Calculated properties

crystal  space group  theory  result  measured
SiC  P-3m1  PBE  computed band gap 0.42 eV  SiC (4H): band gap 3.2 eV (approximate value)
CaTiS2  R-3m  r2SCAN  formation energy -1.90 eV per atom  -
Tl4Te3S8  R32  PBE  computed band gap 0.39 eV  -
AgAs2O6  C2/m  r2SCAN  formation energy -1.04 eV per atom  -
CsAl(OH)4  P4/n  PBE  volume 13.7 Å³ per atom  -
RbLiTeO3  P63  PBE  net magnetic moment 0.00 μB per atom  -
SrLaTiO4  Cmcm  r2SCAN  volume 13.8 Å³ per atom  -
Ni3SnSi2  Cmc2_1  r2SCAN  computed band gap 0.00 eV  -
SrTaO2N  Ima2  r2SCAN  computed band gap 1.73 eV  SrTaO2N (alloy, I4/mcm): band gap 2.16 eV (diffuse reflectance)
CaUH5  P4/mmm  r2SCAN  volume 10.7 Å³ per atom  -
La4Pt3Ge4  Cm  r2SCAN  formation energy -1.09 eV per atom  -
ZrTe4Cl4  Cm  r²SCAN+D4  density 4.42 g/cm³; energy above competing phases 149 meV/atom; states at Fermi level 0.22 per eV per atom  -